Na2Al2O(BO3)2 (P-31c): calculated and measured properties

### Volume
| source | value | notes |
|---|---|---|
| expt. | 11.78 Å³/atom | diffraction |
| r2SCAN | 11.8 Å³/atom | calculated |
| HSE06 | 11.97 Å³/atom | calculated |
| r²SCAN+rVV10 | 11.64 Å³/atom | calculated |

### Density
| source | value | notes |
|---|---|---|
| expt. | 2.532 g/cm³ | trigonal, powder, calculated from X-ray cell, X-ray Rietveld refinement |
| r2SCAN | 2.53 g/cm³ | calculated |
| r²SCAN+rVV10 | 2.56 g/cm³ | calculated |
| HSE06 | 2.49 g/cm³ | calculated |